Computed values

Q: What does r2SCAN give for Au5Pd6Nd (Immm, no. 71)?
A: The formation energy is -0.36 eV per atom.

Q: What does derived from AMSET without the carriers' screening of phonons (r2SCAN's bands fitted to HSE06's, with spin-orbit coupling), and from the phonons' Boltzmann equation (r2SCAN+rVV10) give for Bi2CaTe4 (R-3m, no. 166)?
A: The peak figure of merit with electrons at 600 K for the lattice scaled from 300 K is 0.215.

Task: estimate the r2SCAN result for InSbSe (Pm, no. 6).
Answer: shear modulus 9 GPa and Young's modulus 22 GPa

Q: What does r2SCAN give for Ag2BaGeS4 (I-42m, no. 121)?
A: The net magnetic moment is 0.00 μB per atom.

Q: What does r2SCAN+rVV10 give for AgBa (Pnma, no. 62)?
A: The volume is 35.1 Å³ per atom.
In the lab, it shows a volume of 35.86 Å³/atom (diffraction).

Q: What does r2SCAN+rVV10 give for Ca4TeS3 (R3m)?
A: The formation energy is -1.97 eV per atom.

Q: What does r2SCAN give for KCuZrTe3 (Cmcm)?
A: The density is 5.35 g/cm³, the energy above competing phases is -33 meV/atom and the cohesive energy is 3.83 eV/atom.

Q: What does r2SCAN+rVV10 give for TiLu2O5 (Cmcm, no. 63)?
A: The volume is 13.8 Å³ per atom.

Q: What does r2SCAN give for Cu6Zn2Ge (Cmcm)?
A: The density is 8.76 g/cm³, the energy above competing phases is 36 meV/atom, the cohesive energy is 3.39 eV/atom and the states at Fermi level is 0.28 per eV per atom.

Q: What does PBEsol give for Cu4Bi5S10 (C2/m, no. 12)?
A: The shear modulus is 22 GPa and the Young's modulus is 59 GPa.

Q: What does G₀W₀@r2SCAN give for In2SbSe (P4/mmm, no. 123)?
A: The lifetime of electrons at 2 eV by G0W0 is 12.3 fs, the inelastic mean free path of electrons at 2 eV by G0W0 is 11.6 nm, the inelastic mean free path of electrons at 5 eV by G0W0 is 2.7 nm, the lifetime of holes at 2 eV by G0W0 is 7.9 fs and the inelastic mean free path of holes at 2 eV by G0W0 is 6.0 nm.

Q: What does DD-r2SCANH give for LiSmS2 (R-3m) (remark: 4f levels left out)?
A: The excess of the least direct gap over the band gap by DD-r2SCANH is 0.97 eV.

Q: What does G₀W₀@PBEsol give for Bi2O2(BO3) (Cmc21) (start: PBEsol)?
A: The quasiparticle weight Z at the Fermi level by G0W0 from PBEsol is 0.569, the narrowing of the bands at the Fermi level by G0W0 from PBEsol is -6 % and the occupied bandwidth by G0W0 from PBEsol is 7.01 eV.

Task: estimate the r2SCAN+rVV10 result for In2Cs3Sb2 (Immm, no. 71).
Answer: formation energy -0.52 eV per atom

Task: estimate the PBEsol result for ScCdIn2 (P4/mmm).
Answer: phonon-limited resistivity at 300 K along the best direction 9.15 μΩ cm, ratio of the highest to the lowest resistivity by direction 1.10, phonon-limited resistivity at 77 K by Ziman's formula 1.71 μΩ cm, rise of the phonon-limited resistivity with temperature at 300 K 0.355 % per K, Drude lifetime of the electrons at 300 K 18.8 fs and plasma energy in PBEsol 5.16 eV

Q: What does r2SCAN+rVV10 give for orthorhombic perovskite AlScO3?
A: The calculated band gap is 5.19 eV.